Formula, Space group, Case, Functional, Volume [Å³/atom], experimental value
Cu2MgSe4Sn, #82, -, HSE06 hybrid DFT, 24.3, -
Rb3CdI5, I4/mcm, -, HSEsol, 43.4, -
ZrFe3, P63/mmc, -, r2SCAN meta-GGA, 14.3, -
Ag2SnTeS2, Pna21, no spin, r2SCAN+rVV10, 26.2, -
CS2Sc4, #65, -, r2SCAN+rVV10, 18.2, -
In12O28OsV3, #44, -, r2SCAN meta-GGA, 12.1, -
YZn11, #141, -, r2SCAN meta-GGA, 15.2, -
D022 HfAl3, I4/mmm, -, r2SCAN meta-GGA, 17.0, -
iota-phase Ce7O12, -, -, r2SCAN meta-GGA, 15.6, volume = 15.64 Å³/atom (diffraction)
Cd5OS4, #119, -, r2SCAN meta-GGA, 23.1, -
Sr7CdSn8F48, Fm-3m, -, r2SCAN0, 20.3, -
TmPt7, Fm-3m, -, r2SCAN meta-GGA, 16.0, -